Calculated properties

When Sc3Zn4Si4 (#71) is calculated with PET-OMat-S (machine-learned potential), the arithmetic mean of the Voigt and Reuss shear moduli is 28.67 GPa, the E_Hill is 77.64 GPa, the Poisson's ratio (Hill) is 0.354, the v_L (polycrystal) is 5.230 km s⁻¹, the aggregate shear-wave velocity V_S is 2.486 km s⁻¹ and the Debye temperature (elastic) is 326.7 K.

When Mn6IrCo (#123) is calculated with MACE-MPA-0 (machine-learned potential), the arithmetic mean of the Voigt and Reuss shear moduli is 103.5 GPa, the E_Hill is 241.4 GPa, the elastic stiffness c11 is 299.2 GPa, the elastic stiffness c12 is -9.31 GPa, the elastic stiffness c13 is 76.51 GPa and the elastic stiffness c33 is 198.2 GPa.

When SbN2F5 (#71) is calculated with rev-vdW-DF2, the arithmetic mean of the Voigt and Reuss shear moduli is 8.72 GPa, the E_Hill is 22.08 GPa and the Poisson's ratio (Hill) is 0.267.

We ran PBEsol on Ga2Al2NP3 (#156) and found that its arithmetic mean of the Voigt and Reuss shear moduli is 48.85 GPa, its E_Hill is 125.7 GPa, its elastic stiffness c11 is 160.7 GPa, its elastic stiffness c12 is 69.12 GPa, its elastic stiffness c13 is 53.60 GPa and its elastic stiffness c33 is 210.1 GPa.

We ran PET-OMat-S (machine-learned potential) on TiScBr6 (R-3) and found that its arithmetic mean of the Voigt and Reuss shear moduli is 18.47 GPa, its E_Hill is 42.52 GPa, its elastic stiffness c11 is 38.71 GPa, its elastic stiffness c12 is 1.31 GPa, its elastic stiffness c13 is 14.53 GPa and its elastic stiffness c33 is 52.94 GPa.

We ran SevenNet-l3i5 (machine-learned potential) on Hf3Sn2 (#127) and found that its arithmetic mean of the Voigt and Reuss shear moduli is 32.44 GPa, its E_Hill is 89.19 GPa, its elastic stiffness c11 is 140.4 GPa, its elastic stiffness c12 is 116.4 GPa, its elastic stiffness c13 is 103.0 GPa and its elastic stiffness c33 is 141.2 GPa.

We ran r2SCAN on MgLa2SiO6 (#148) (remark: doubtful: two programs disagree under PBEsol) and found that its arithmetic mean of the Voigt and Reuss shear moduli is 91.91 GPa, its E_Hill is 236.1 GPa, its elastic stiffness c12 is 141.1 GPa, its Poisson's ratio (Hill) is 0.284, its v_L (polycrystal) is 6.898 km s⁻¹ and its aggregate shear-wave velocity V_S is 3.786 km s⁻¹.

When MgAl2ZrO6 (P-3m1) is calculated with rigid-ion Morse (force field), the arithmetic mean of the Voigt and Reuss shear moduli is 66.58 GPa, the E_Hill is 179.0 GPa, the elastic stiffness c11 is 291.4 GPa, the elastic stiffness c12 is 129.3 GPa, the elastic stiffness c13 is 173.5 GPa and the elastic stiffness c33 is 204.5 GPa.

We ran PET-OMat-S (machine-learned potential) on La3LuCu4Sn2 (#38) and found that its arithmetic mean of the Voigt and Reuss shear moduli is 21.99 GPa, its E_Hill is 58.91 GPa, its Poisson's ratio (Hill) is 0.340, its v_L (polycrystal) is 3.418 km s⁻¹, its aggregate shear-wave velocity V_S is 1.685 km s⁻¹ and its Debye temperature (elastic) is 197.4 K.

We ran EAM (force field) on L12 PdCu3 and found that its arithmetic mean of the Voigt and Reuss shear moduli is 31.62 GPa, its E_Hill is 87.39 GPa, its elastic stiffness c11 is 140.6 GPa, its elastic stiffness c12 is 114.7 GPa, its elastic stiffness c44 is 56.52 GPa and its Poisson's ratio (Hill) is 0.382.

As measured, Sb2Te3 (R-3m) has a shear modulus of 18 GPa (polycrystal, 300 K, resonant ultrasound) and a Young's modulus of 45 GPa (polycrystal, 300 K, resonant ultrasound). We ran PET-OMAD-S (machine-learned potential) on Sb2Te3 (R-3c) (remark: doubtful: the cell is unstable against strain in DFT) and found that its arithmetic mean of the Voigt and Reuss shear moduli is 8.91 GPa, its E_Hill is 24.75 GPa, its elastic stiffness c11 is 44.20 GPa, its elastic stiffness c12 is 29.19 GPa, its elastic stiffness c13 is 34.69 GPa and its elastic stiffness c33 is 55.02 GPa.

We ran MACE-MPA-0 (machine-learned potential) on Pt7Ag (Fm-3m) and found that its arithmetic mean of the Voigt and Reuss shear moduli is 58.99 GPa, its E_Hill is 162.8 GPa, its elastic stiffness c11 is 277.2 GPa, its elastic stiffness c12 is 201.2 GPa, its elastic stiffness c44 is 79.17 GPa and its Poisson's ratio (Hill) is 0.380.

When SbS (#164) is calculated with rVV10, the arithmetic mean of the Voigt and Reuss shear moduli is 20.20 GPa, the E_Hill is 51.69 GPa, the elastic stiffness c11 is 86.11 GPa, the elastic stiffness c12 is 32.44 GPa, the elastic stiffness c13 is 26.40 GPa and the elastic stiffness c33 is 39.44 GPa.

We ran PET-OMat-S (machine-learned potential) on MnNi5 (Cmmm) and found that its arithmetic mean of the Voigt and Reuss shear moduli is 88.60 GPa, its E_Hill is 227.4 GPa, its Poisson's ratio (Hill) is 0.283, its v_L (polycrystal) is 5.811 km s⁻¹, its aggregate shear-wave velocity V_S is 3.194 km s⁻¹ and its Debye temperature (elastic) is 475.1 K.

We ran MACE-MPA-0 (machine-learned potential) on CrIr2 (#8) and found that its arithmetic mean of the Voigt and Reuss shear moduli is 177.9 GPa, its E_Hill is 444.7 GPa, its Poisson's ratio (Hill) is 0.250, its v_L (polycrystal) is 5.484 km s⁻¹, its aggregate shear-wave velocity V_S is 3.167 km s⁻¹ and its Debye temperature (elastic) is 438.3 K.

When hafnium titanate (#65) (same cell size and shape as HfGeO4) is calculated with r2SCAN, the arithmetic mean of the Voigt and Reuss shear moduli is 81.53 GPa, the E_Hill is 223.6 GPa, the Poisson's ratio (Hill) is 0.371, the v_L (polycrystal) is 7.344 km s⁻¹ and the aggregate shear-wave velocity V_S is 3.325 km s⁻¹.

Measurements on GeO2 (P3121) find a C11 of 68.1 GPa (single crystal, Brillouin scattering), a C12 of 25.1 GPa (single crystal, Brillouin scattering) and a C13 of 32 GPa (single crystal, Brillouin scattering). Measurements on GeO2 (amorphous) find a Young's modulus of 43 GPa. Measurements on GeO2 (tetragonal, P42/mnm) find a shear modulus of 150 GPa. We ran PBEsol on alpha-quartz germanium dioxide and found that its arithmetic mean of the Voigt and Reuss shear moduli is 24.26 GPa, its E_Hill is 59.91 GPa, its elastic stiffness c11 is 55.71 GPa, its elastic stiffness c12 is 22.03 GPa and its elastic stiffness c13 is 23.28 GPa.

In the lab, AgGaS2 (I-42d) shows a shear modulus of 19 GPa and a Young's modulus of 52 GPa. When silver gallium sulfide (#115) is calculated with PET-OMat-S (machine-learned potential), the arithmetic mean of the Voigt and Reuss shear moduli is 22.66 GPa, the E_Hill is 60.51 GPa, the elastic stiffness c11 is 96.91 GPa, the elastic stiffness c12 is 29.46 GPa, the elastic stiffness c13 is 51.78 GPa and the elastic stiffness c33 is 94.66 GPa.

We ran SevenNet-0 (machine-learned potential) on Hf6RhIn2 (#189) and found that its arithmetic mean of the Voigt and Reuss shear moduli is 15.12 GPa, its E_Hill is 43.21 GPa, its elastic stiffness c11 is 114.2 GPa, its elastic stiffness c12 is 95.64 GPa, its elastic stiffness c13 is 92.84 GPa and its elastic stiffness c33 is 123.2 GPa.

When InGa2BAs4 (R3m) is calculated with PET-OMat-S (machine-learned potential), the arithmetic mean of the Voigt and Reuss shear moduli is 34.69 GPa, the E_Hill is 88.04 GPa, the elastic stiffness c11 is 104.7 GPa, the elastic stiffness c12 is 41.75 GPa, the elastic stiffness c13 is 34.10 GPa and the elastic stiffness c33 is 146.7 GPa.

When ZnIn2GeAs4 (I-42m) is calculated with PBEsol, the arithmetic mean of the Voigt and Reuss shear moduli is 30.70 GPa, the E_Hill is 78.82 GPa, the elastic stiffness c11 is 87.69 GPa, the elastic stiffness c12 is 46.08 GPa, the elastic stiffness c13 is 47.53 GPa and the elastic stiffness c33 is 89.05 GPa.

When Mg2NiO3 (Immm) is calculated with SevenNet-0 (machine-learned potential), the arithmetic mean of the Voigt and Reuss shear moduli is 75.44 GPa, the E_Hill is 194.9 GPa, the Poisson's ratio (Hill) is 0.291, the v_L (polycrystal) is 7.537 km s⁻¹, the aggregate shear-wave velocity V_S is 4.088 km s⁻¹ and the Debye temperature (elastic) is 640.8 K.

We ran PBEsol on beta1-K2ThF6 and found that its arithmetic mean of the Voigt and Reuss shear moduli is 20.13 GPa, its E_Hill is 52.81 GPa, its elastic stiffness c11 is 69.02 GPa, its elastic stiffness c12 is 35.08 GPa and its elastic stiffness c13 is 22.55 GPa.

We ran MACE-MPA-0 (machine-learned potential) on BeGeN2 (I-42d) and found that its arithmetic mean of the Voigt and Reuss shear moduli is 143.9 GPa, its E_Hill is 347.6 GPa, its elastic stiffness c11 is 313.3 GPa, its elastic stiffness c12 is 138.1 GPa, its elastic stiffness c13 is 141.1 GPa and its elastic stiffness c33 is 313.5 GPa.